Computed values

Q: What does HSE06 give for a neutral Se-on-S antisite defect in MoSSe [No. 187] (periodic cell with 24 atoms) (remark: doubtful: the step to a band edge, which was taken from another method's bands, may not hold here)?
A: The theoretical max. energy gap near E$_{F}$ is 1.205 eV and the theoretical HOMO-LUMO gap is 1.205 eV.
Experiment gives MoSSe (Janus 1H monolayer, P3m1) an optical gap of 1.75 eV (monolayer, 77 K, photoluminescence).

Q: What does r2SCAN+D3(BJ) give for InSbSe$_{3}$ [No. 12]?
A: The unit cell dimension a is 19.18 angstrom, the cell length b is 3.970 angstrom, the unit cell dimension c is 6.906 angstrom, the density is 6.025 g/cm3, the average nearest-neighbor distance ⟨d$_{NN}$⟩ is 2.752 angstrom and the conventional unit cell angle β is 96.83 deg.
In the lab, InSbSe3 (α, orthorhombic) shows a density of 6.07 g/cm³.